| Crystal | Symmetry | Theory | Result | measured |
|---|---|---|---|---|
| MgAl2S4 | C2221 | DFT-PBEsol | volume 22.1 Å³/atom | MgAl2S4 (Pnma): volume 19.10 Å³/atom (diffraction) |
| Si: the Si(001) surface with 1 F, 1 Ge and 1 H added, and 1 Si removed, structure f3c010 | - | PBEsol | energy from the start -3.48 eV | - |
| CsCl-type LaIn | Pm-3m | r2SCAN+rVV10 | calculated band gap 0.00 eV | - |
| gallium(III) antimonide | - | r2SCAN+rVV10 | volume 28.4 Å³/atom | - |